With PET-MAD-S 1.6 (machine-learned potential), we obtain for NbWO4 [Cmmm] (+4.5% (001) biaxial strain, out-of-plane dimension fixed) (remark: without LO-TO splitting) an ω_max(Γ) of 588 cm⁻¹.
With LAK, we obtain for bcc Mo an atomic volume of 16.4 Å^3/atom. Experimentally, it has a volume of 15.59 Å³/atom (diffraction).
Calculations on cubic Heusler Mn3Ge [Fm-3m] with PBE (remark: doubtful) yield a density of states N(E) averaged over approximately EF ± 0.2 eV of 0.647 states/eV per atom, a mean Fermi speed of 1.966 10⁵ m/s, an electron spin polarization in an energy window around EF of 93.01 %, a largest atomic spin magnetic moment of 2.665 μB and a total energy with respect to the P63/mmc structure of -69.19 meV per atom. In experiments on Mn3Ge (D0_19, P63/mmc), the ordered moment is 2.4 μB (for Mn, 77 K, composition Mn3.4Ge).
Calculations on Cr2Cu2PAs [P4mm] with rev-vdW-DF2 yield a magnetization M of 0.03 μB per atom.
Calculations on CoTiNi2Ge4 [Pm] (+3% biaxial strain in the (100) plane, other dimensions held) with PBEsol yield a computed E_gap of 0.00 eV.
With HSE06@PBE, we obtain for a two-dimensional crystal of In2SeS (remark: doubtful) an IP of 6.78 eV.
With PBE+D3(BJ), we obtain for PbGeAs2 [R3m] (lattice parameters set to PbSnAs2 values) a mean nearest-neighbor separation of 2.571 Å and a ⟨dNN⟩ (Ge site, 4-fold coordination) of 2.575 Å.
With SevenNet-l3i5 (machine-learned potential), we obtain for CoRh [P3m1] an atomic volume of 12.6 Å^3/atom.
With PBEsol, we obtain for a sheet of PtTaVS6 a work function of 5.24 eV.
With PBEsol, we obtain for Al2WMoN4 [P3m1] (ε_[0001] = +0.75%, uniaxial) an avg. transverse strain εT of -0.232 %.
Calculations on GaGeSbTe4 [I-4m2] with PBEsol yield a density ρ of 6.448 g/cm³, a mean nearest-neighbor separation of 2.891 Å, a length of lattice vector a of 5.900 Å, a unit-cell parameter c of 11.46 Å and a ⟨dNN⟩ (Ga site, 6-fold coordination) of 2.910 Å.
With PBE+D3, we obtain for defect chalcopyrite In2ZnTe4 (-1.6% (001) biaxial strain) an atomic volume of 33.2 Å^3/atom.